First-principles data

crystal, space group, experiment, theory, V/N [Å^3/atom]
La4BrCl5, No. 8, -, HSEsol, 31.1
Ba2PdBr2, No. 164, -, optB86b-vdW, 36.1
CsNa2AuO2, No. 58, -, r2SCAN meta-GGA, 19.9
Cu2WO6, P42/mnm, -, r2SCAN meta-GGA, 10.2
YZrMn4, F-43m, -, r2SCAN meta-GGA, 18.1
barium zinc fluoride, No. 36, "volume = 14.79 Å³/atom (10 K, diffraction)", HSE06 hybrid DFT, 15.2
PaPt3, No. 221, -, GGA-PBE, 18.4
BaAl2O(BO3)2, No. 5, -, r2SCAN meta-GGA, 14.5
Ni2RuSe6, No. 29, -, r2SCAN meta-GGA, 18.1
Sc2ZnSi2, No. 127, -, GGA-PBE, 17.4
Cs3Si3P5, No. 25, -, HSEsol, 26.4
MgAl2Se4, I-4, -, GGA-PBE, 26.2